GGA-PBEsol predicts that Mg2RuGa in P63/mmc has an E_form of -0.17 eV atom⁻¹.
TASK gives BaSrScHfO6 in F-43m an electronic density of states near the Fermi level (within about 0.2 eV) of 0.668 states/eV per atom.
MACE-MPA-0 (machine-learned potential) predicts that Ti5Ta4Cu in P4/mmm has a V/N of 17.0 Å³/atom.
HSE06 predicts that Sc2CoAl in P4/mmm has a magnetization M of 0.27 μB/atom.
r²SCAN predicts that Fe4ZnGaN2 in P-6m2 has a density of 7.476 g cm⁻³, a mean nearest-neighbor separation of 2.105 angstrom, a unit-cell parameter a of 2.797 angstrom, a cell parameter along the c axis of 12.67 angstrom and a mean bond length between the Fe site and its 3 nearest neighbours of 1.953 angstrom.
B3LYP predicts that Ag2CaSiS4 in Pmn21 (+3% biaxial strain in the (001) plane) has a theoretical band gap of 3.21 eV.
LDA gives BeCd5Te6 in P3m1 a theoretical direct band gap of 0.600 eV.
r2SCAN+D3(BJ) gives C4H6I2N2Zn in Cmcm a V/N of 16.9 Å³/atom. In the lab, it shows a volume of 17.37 Å³/atom (220 K, diffraction).